Computed values

- As$_{2}$B$_{3}$InSb$_{2}$ (Amm2), biaxially strained by -1.5% in the (001) plane: r²SCAN (remark: without LO-TO splitting) highest-frequency Γ mode without LO–TO splitting 620 cm⁻¹
- Zr2Ru (P-3m1): PET-MAD-S 1.6 (machine-learned potential) enthalpy of formation -0.3 eV/atom
- tungsten phosphide (I4$_{1}$md): r²SCAN ρ(300 K) 27 uOhm cm [experiment: WP (orthorhombic MnP-type (B31), Pnma): resistivity = 40 μΩ cm (single crystal, 295 K, four-probe resistivity)]
- intermetallic AlAu (P$\bar{3}$m1), SL with (m, n) = (4, 4): r²SCAN ab-plane electron-phonon resistivity at 300 K 9.089 uOhm cm, phonon-limited electrical resistivity ρ$_{c}$ at 300 K 9.267 uOhm cm, electron-phonon coupling strength λ 0.462, electron mean free path λ (300 K) 11.75 nm [experiment: AlAu (monoclinic B31, P21/m): resistivity = 12.4 μΩ cm]
- magnesium cadmium zinc sulfide Mg$_{2}$Cd$_{4}$ZnS$_{7}$ (R3m): PBEsol lowest optical phonon frequency at Γ (imaginary shown as negative) 25.14 cm⁻¹, mean electronic dielectric constant ε$_{∞}$ 5.591, lattice thermal conductivity (κ$_{xx}$ + κ$_{yy}$ + κ$_{zz}$)/3 at 300 K 8.127 W/(m·K), lattice thermal conductivity perpendicular to the c axis at 300 K 9.124 W/(m·K), average κ$_{L}$ at 300 K (isotopically pure) 8.415 W/(m·K), n$_{avg}$ (long-wavelength limit, mean over directions) 2.364
- CsRb5Au2Br4 (C2/m), -1.5% biaxial strain in the (001) plane: PBEsol (remark: without LO-TO splitting) highest-frequency Γ mode without LO–TO splitting 91 cm⁻¹
- Br$_{2}$I$_{4}$NaRb$_{2}$Rh (C2/m): PBEsol (remark: without LO-TO splitting) highest-frequency Γ mode without LO–TO splitting 244 cm⁻¹
- intermetallic Ba$_{2}$Co$_{2}$Zn (R$\bar{3}$m): PBEsol mean density of states in a window of roughly ±0.2 eV centred on E$_{F}$ 1.291 states/eV per atom, DOS spin polarization near E$_{F}$ -37.79 %, c$_{11}$ 91.46 GPa, c$_{12}$ 42.19 GPa, c$_{13}$ 4.03 GPa, c$_{33}$ 27.80 GPa